ordered Mg0.5Zn0.5S [No. 115] | HSE06 | lattice thermal conductivity along a at 300 K by the Boltzmann equation in HSE06 18.71 W/(m K) | lattice thermal conductivity along b at 300 K by the Boltzmann equation in HSE06 18.71 W/(m K) | lattice thermal conductivity along c at 300 K by the Boltzmann equation in HSE06 14.93 W/(m K) | free path beyond which half of the heat is carried at 300 K by the Boltzmann equation in HSE06 90.8 nm | mean lattice thermal conductivity with one isotope of each element at 300 K by the Boltzmann equation in HSE06 18.40 W/(m K) | share of the heat-carrying phonons' scattering that is by four-phonon collisions at 300 K by the Boltzmann equation in HSE06 9.3 %
FeGa2Se4 [P-42m] | HSE06 (remark: without scattering by spins) | lattice thermal conductivity along a at 300 K by the Boltzmann equation in HSE06 12.29 W/(m K) | lattice thermal conductivity along b at 300 K by the Boltzmann equation in HSE06 12.29 W/(m K) | lattice thermal conductivity along c at 300 K by the Boltzmann equation in HSE06 8.60 W/(m K) | mean lattice thermal conductivity with one isotope of each element at 300 K by the Boltzmann equation in HSE06 11.44 W/(m K) | lattice thermal conductivity in its best direction at 300 K by the Boltzmann equation in HSE06 12.29 W/(m K)
InV3O8 (indium vanadium oxide) [No. 1] | HSE06 (remark: without scattering by spins) | lattice thermal conductivity along a at 300 K by the Boltzmann equation in HSE06 3.95 W/(m K) | lattice thermal conductivity along b at 300 K by the Boltzmann equation in HSE06 3.92 W/(m K) | lattice thermal conductivity along c at 300 K by the Boltzmann equation in HSE06 2.74 W/(m K) | mean lattice thermal conductivity with one isotope of each element at 300 K by the Boltzmann equation in HSE06 3.60 W/(m K) | lattice thermal conductivity in its best direction at 300 K by the Boltzmann equation in HSE06 4.30 W/(m K)
monoclinic YNbO4 | HSE06 | lattice thermal conductivity along a at 300 K by the Boltzmann equation in HSE06 5.29 W/(m K) | lattice thermal conductivity along b at 300 K by the Boltzmann equation in HSE06 3.78 W/(m K) | lattice thermal conductivity along c at 300 K by the Boltzmann equation in HSE06 5.35 W/(m K) | free path beyond which half of the heat is carried at 300 K by the Boltzmann equation in HSE06 12.4 nm | mean lattice thermal conductivity with one isotope of each element at 300 K by the Boltzmann equation in HSE06 4.80 W/(m K) | share of the heat-carrying phonons' scattering that is by four-phonon collisions at 300 K by the Boltzmann equation in HSE06 7.7 %
ZnSiAsP [No. 24] | HSE06 | lattice thermal conductivity along a at 300 K by the Boltzmann equation in HSE06 20.29 W/(m K) | lattice thermal conductivity along b at 300 K by the Boltzmann equation in HSE06 19.92 W/(m K) | lattice thermal conductivity along c at 300 K by the Boltzmann equation in HSE06 19.27 W/(m K) | free path beyond which half of the heat is carried at 300 K by the Boltzmann equation in HSE06 343.5 nm | mean lattice thermal conductivity with one isotope of each element at 300 K by the Boltzmann equation in HSE06 20.49 W/(m K) | share of the heat-carrying phonons' scattering that is by four-phonon collisions at 300 K by the Boltzmann equation in HSE06 6.5 %
Zr2TlN [P63/mmc] | HSE06 (remark: without scattering by electrons; metallic, and in good metals electrons carry most of the heat; the lattice part leaves out scattering by electrons, so may be too high) | lattice thermal conductivity along a at 300 K by the Boltzmann equation in HSE06 14.89 W/(m K) | lattice thermal conductivity along b at 300 K by the Boltzmann equation in HSE06 14.89 W/(m K) | lattice thermal conductivity along c at 300 K by the Boltzmann equation in HSE06 5.43 W/(m K) | mean lattice thermal conductivity with one isotope of each element at 300 K by the Boltzmann equation in HSE06 12.70 W/(m K) | lattice thermal conductivity in its best direction at 300 K by the Boltzmann equation in HSE06 14.89 W/(m K)
monoclinic GdNbO4 | HSE06 (remark: without scattering by spins) | lattice thermal conductivity along a at 300 K by the Boltzmann equation in HSE06 4.44 W/(m K) | lattice thermal conductivity along b at 300 K by the Boltzmann equation in HSE06 3.51 W/(m K) | lattice thermal conductivity along c at 300 K by the Boltzmann equation in HSE06 4.60 W/(m K) | mean lattice thermal conductivity with one isotope of each element at 300 K by the Boltzmann equation in HSE06 4.26 W/(m K) | lattice thermal conductivity in its best direction at 300 K by the Boltzmann equation in HSE06 4.78 W/(m K)
MnGa2O4 [Imma] | HSE06 (remark: without scattering by spins) | lattice thermal conductivity along a at 300 K by the Boltzmann equation in HSE06 15.26 W/(m K) | lattice thermal conductivity along b at 300 K by the Boltzmann equation in HSE06 16.36 W/(m K) | lattice thermal conductivity along c at 300 K by the Boltzmann equation in HSE06 17.15 W/(m K) | mean lattice thermal conductivity with one isotope of each element at 300 K by the Boltzmann equation in HSE06 16.33 W/(m K) | lattice thermal conductivity in its best direction at 300 K by the Boltzmann equation in HSE06 17.15 W/(m K)
Sc2S3 [Fddd] | HSE06 | lattice thermal conductivity along a at 300 K by the Boltzmann equation in HSE06 5.35 W/(m K) | lattice thermal conductivity along b at 300 K by the Boltzmann equation in HSE06 5.13 W/(m K) | lattice thermal conductivity along c at 300 K by the Boltzmann equation in HSE06 4.99 W/(m K) | free path beyond which half of the heat is carried at 300 K by the Boltzmann equation in HSE06 55.8 nm | mean lattice thermal conductivity with one isotope of each element at 300 K by the Boltzmann equation in HSE06 5.17 W/(m K) | share of the heat-carrying phonons' scattering that is by four-phonon collisions at 300 K by the Boltzmann equation in HSE06 3.7 %
double perovskite La2MgGeO6 | HSE06 | lattice thermal conductivity along a at 300 K by the Boltzmann equation in HSE06 2.16 W/(m K) | lattice thermal conductivity along b at 300 K by the Boltzmann equation in HSE06 2.16 W/(m K) | lattice thermal conductivity along c at 300 K by the Boltzmann equation in HSE06 2.99 W/(m K) | free path beyond which half of the heat is carried at 300 K by the Boltzmann equation in HSE06 2.7 nm | mean lattice thermal conductivity with one isotope of each element at 300 K by the Boltzmann equation in HSE06 2.47 W/(m K) | share of the heat-carrying phonons' scattering that is by four-phonon collisions at 300 K by the Boltzmann equation in HSE06 20.4 %
Li3LuO3 [R-3] | HSE06 | lattice thermal conductivity along a at 300 K by the Boltzmann equation in HSE06 4.21 W/(m K) | lattice thermal conductivity along b at 300 K by the Boltzmann equation in HSE06 4.21 W/(m K) | lattice thermal conductivity along c at 300 K by the Boltzmann equation in HSE06 3.57 W/(m K) | free path beyond which half of the heat is carried at 300 K by the Boltzmann equation in HSE06 46.3 nm | mean lattice thermal conductivity with one isotope of each element at 300 K by the Boltzmann equation in HSE06 4.01 W/(m K) | share of the heat-carrying phonons' scattering that is by four-phonon collisions at 300 K by the Boltzmann equation in HSE06 6.0 %
CaMnSi (calcium manganese silicide) [No. 129] | HSE06 (remark: without scattering by spins, k-mesh untested) | lattice thermal conductivity along a at 300 K by the Boltzmann equation in HSE06 9.73 W/(m K) | lattice thermal conductivity along b at 300 K by the Boltzmann equation in HSE06 9.73 W/(m K) | lattice thermal conductivity along c at 300 K by the Boltzmann equation in HSE06 6.82 W/(m K) | mean lattice thermal conductivity with one isotope of each element at 300 K by the Boltzmann equation in HSE06 8.96 W/(m K) | lattice thermal conductivity in its best direction at 300 K by the Boltzmann equation in HSE06 9.73 W/(m K)
ordered AlSb0.5P0.5 [No. 122] | HSE06 | lattice thermal conductivity along a at 300 K by the Boltzmann equation in HSE06 32.76 W/(m K) | lattice thermal conductivity along b at 300 K by the Boltzmann equation in HSE06 32.76 W/(m K) | lattice thermal conductivity along c at 300 K by the Boltzmann equation in HSE06 30.35 W/(m K) | free path beyond which half of the heat is carried at 300 K by the Boltzmann equation in HSE06 580.0 nm | mean lattice thermal conductivity with one isotope of each element at 300 K by the Boltzmann equation in HSE06 32.34 W/(m K) | share of the heat-carrying phonons' scattering that is by four-phonon collisions at 300 K by the Boltzmann equation in HSE06 7.1 %
Gd2ZnTiO6 (gadolinium zinc titanium oxide) [No. 14] | HSE06 (remark: without scattering by spins) | lattice thermal conductivity along a at 300 K by the Boltzmann equation in HSE06 3.46 W/(m K) | lattice thermal conductivity along b at 300 K by the Boltzmann equation in HSE06 3.08 W/(m K) | lattice thermal conductivity along c at 300 K by the Boltzmann equation in HSE06 3.36 W/(m K) | mean lattice thermal conductivity with one isotope of each element at 300 K by the Boltzmann equation in HSE06 3.37 W/(m K) | lattice thermal conductivity in its best direction at 300 K by the Boltzmann equation in HSE06 3.62 W/(m K)
distorted infinite-layer CaFeO2 | HSE06 (remark: without scattering by spins) | lattice thermal conductivity along a at 300 K by the Boltzmann equation in HSE06 9.34 W/(m K) | lattice thermal conductivity along b at 300 K by the Boltzmann equation in HSE06 9.34 W/(m K) | lattice thermal conductivity along c at 300 K by the Boltzmann equation in HSE06 5.92 W/(m K) | mean lattice thermal conductivity with one isotope of each element at 300 K by the Boltzmann equation in HSE06 8.25 W/(m K) | lattice thermal conductivity in its best direction at 300 K by the Boltzmann equation in HSE06 9.34 W/(m K)
GaAl2N3 (gallium aluminum nitride) [No. 8] | HSE06 | lattice thermal conductivity along a at 300 K by the Boltzmann equation in HSE06 110.46 W/(m K) | lattice thermal conductivity along b at 300 K by the Boltzmann equation in HSE06 155.13 W/(m K) | lattice thermal conductivity along c at 300 K by the Boltzmann equation in HSE06 116.18 W/(m K) | free path beyond which half of the heat is carried at 300 K by the Boltzmann equation in HSE06 616.3 nm | mean lattice thermal conductivity with one isotope of each element at 300 K by the Boltzmann equation in HSE06 134.64 W/(m K) | share of the heat-carrying phonons' scattering that is by four-phonon collisions at 300 K by the Boltzmann equation in HSE06 1.9 %
Cd4OSe3 [P-43m] | HSE06 | lattice thermal conductivity along a at 300 K by the Boltzmann equation in HSE06 3.35 W/(m K) | lattice thermal conductivity along b at 300 K by the Boltzmann equation in HSE06 3.35 W/(m K) | lattice thermal conductivity along c at 300 K by the Boltzmann equation in HSE06 3.35 W/(m K) | free path beyond which half of the heat is carried at 300 K by the Boltzmann equation in HSE06 60.3 nm | mean lattice thermal conductivity with one isotope of each element at 300 K by the Boltzmann equation in HSE06 3.38 W/(m K) | share of the heat-carrying phonons' scattering that is by four-phonon collisions at 300 K by the Boltzmann equation in HSE06 20.6 %
Mg3WN4 (magnesium tungsten nitride) [No. 31] | HSE06 | lattice thermal conductivity along a at 300 K by the Boltzmann equation in HSE06 37.02 W/(m K) | lattice thermal conductivity along b at 300 K by the Boltzmann equation in HSE06 30.37 W/(m K) | lattice thermal conductivity along c at 300 K by the Boltzmann equation in HSE06 39.21 W/(m K) | free path beyond which half of the heat is carried at 300 K by the Boltzmann equation in HSE06 197.8 nm | mean lattice thermal conductivity with one isotope of each element at 300 K by the Boltzmann equation in HSE06 36.90 W/(m K) | share of the heat-carrying phonons' scattering that is by four-phonon collisions at 300 K by the Boltzmann equation in HSE06 2.2 %
CsPt4O8 (cesium platinum oxide) [No. 12] | HSE06 (remark: without scattering by spins) | lattice thermal conductivity along a at 300 K by the Boltzmann equation in HSE06 27.60 W/(m K) | lattice thermal conductivity along b at 300 K by the Boltzmann equation in HSE06 42.62 W/(m K) | lattice thermal conductivity along c at 300 K by the Boltzmann equation in HSE06 5.55 W/(m K) | mean lattice thermal conductivity with one isotope of each element at 300 K by the Boltzmann equation in HSE06 24.17 W/(m K) | lattice thermal conductivity in its best direction at 300 K by the Boltzmann equation in HSE06 42.62 W/(m K)
orthorhombic MgSiN2 [No. 33] | HSE06 | lattice thermal conductivity along a at 300 K by the Boltzmann equation in HSE06 53.64 W/(m K) | lattice thermal conductivity along b at 300 K by the Boltzmann equation in HSE06 61.18 W/(m K) | lattice thermal conductivity along c at 300 K by the Boltzmann equation in HSE06 60.84 W/(m K) | free path beyond which half of the heat is carried at 300 K by the Boltzmann equation in HSE06 215.6 nm | mean lattice thermal conductivity with one isotope of each element at 300 K by the Boltzmann equation in HSE06 61.25 W/(m K) | share of the heat-carrying phonons' scattering that is by four-phonon collisions at 300 K by the Boltzmann equation in HSE06 2.1 % [expt.: thermal conductivity = 23 W/(m K) (polycrystal, 300 K), thermal conductivity = 23 W/(m K) (ceramic, 300 K)]
CaNb2O6 (calcium niobium oxide) [No. 60] | HSE06 | lattice thermal conductivity along a at 300 K by the Boltzmann equation in HSE06 2.93 W/(m K) | lattice thermal conductivity along b at 300 K by the Boltzmann equation in HSE06 2.86 W/(m K) | lattice thermal conductivity along c at 300 K by the Boltzmann equation in HSE06 5.58 W/(m K) | free path beyond which half of the heat is carried at 300 K by the Boltzmann equation in HSE06 18.3 nm | mean lattice thermal conductivity with one isotope of each element at 300 K by the Boltzmann equation in HSE06 3.82 W/(m K) | share of the heat-carrying phonons' scattering that is by four-phonon collisions at 300 K by the Boltzmann equation in HSE06 6.7 %
karrooite (MgTi2O5) | HSE06 | lattice thermal conductivity along a at 300 K by the Boltzmann equation in HSE06 10.94 W/(m K) | lattice thermal conductivity along b at 300 K by the Boltzmann equation in HSE06 9.15 W/(m K) | lattice thermal conductivity along c at 300 K by the Boltzmann equation in HSE06 9.70 W/(m K) | free path beyond which half of the heat is carried at 300 K by the Boltzmann equation in HSE06 72.9 nm | mean lattice thermal conductivity with one isotope of each element at 300 K by the Boltzmann equation in HSE06 9.97 W/(m K) | share of the heat-carrying phonons' scattering that is by four-phonon collisions at 300 K by the Boltzmann equation in HSE06 6.9 %
Cu3ZnV4O14 (copper zinc vanadium oxide) [No. 1] | HSE06 (remark: without scattering by spins) | lattice thermal conductivity along a at 300 K by the Boltzmann equation in HSE06 1.72 W/(m K) | lattice thermal conductivity along b at 300 K by the Boltzmann equation in HSE06 1.66 W/(m K) | lattice thermal conductivity along c at 300 K by the Boltzmann equation in HSE06 2.32 W/(m K) | mean lattice thermal conductivity with one isotope of each element at 300 K by the Boltzmann equation in HSE06 1.80 W/(m K) | lattice thermal conductivity in its best direction at 300 K by the Boltzmann equation in HSE06 2.34 W/(m K)
pyrochlore La2Hf2O7 [No. 227] | HSE06 | lattice thermal conductivity along a at 300 K by the Boltzmann equation in HSE06 2.43 W/(m K) | lattice thermal conductivity along b at 300 K by the Boltzmann equation in HSE06 2.43 W/(m K) | lattice thermal conductivity along c at 300 K by the Boltzmann equation in HSE06 2.43 W/(m K) | free path beyond which half of the heat is carried at 300 K by the Boltzmann equation in HSE06 27.5 nm | mean lattice thermal conductivity with one isotope of each element at 300 K by the Boltzmann equation in HSE06 2.43 W/(m K) | share of the heat-carrying phonons' scattering that is by four-phonon collisions at 300 K by the Boltzmann equation in HSE06 14.2 %